Calculated properties

Q: What does PBE give for ferroelectric orthorhombic ZrO2?
A: The atomic volume is 11.6 Å³/atom.
Experimentally, ZrO2 (Pca21) has a volume of 11.28 Å³/atom (diffraction).

Task: estimate the PBEsol result for CsCuCl3 (C2221) (+0.5% biaxial strain in the (001) plane).
Answer: atomic volume 25.9 Å³/atom
In the lab, unstrained CsCuCl3 (P6122) shows a volume of 26.94 Å³/atom (diffraction).

Q: What does PET-OMAD-S (machine-learned potential) give for ScInGaN3 (P3m1)?
A: The atomic volume is 11.0 Å³/atom.

Q: What does r2SCAN give for B20 CoSi (+1% biaxial strain in the (001) plane)?
A: The atomic volume is 10.7 Å³/atom.

Q: What does LDA give for SiGe (P3m1)?
A: The atomic volume is 20.9 Å³/atom.

Q: What does PBEsol give for Mg3Al2O6 (R3m) (-1.6% biaxial strain in the (0001) plane)?
A: The atomic volume is 10.3 Å³/atom.

Task: estimate the PET-OMAD-S (machine-learned potential) result for AuLi (P63/mmc).
Answer: atomic volume 18.0 Å³/atom

Task: estimate the PET-MAD-S 1.6 (machine-learned potential) result for CsTlAs2F12 (P-1) (-2.4% biaxial strain in the (001) plane).
Answer: atomic volume 15.7 Å³/atom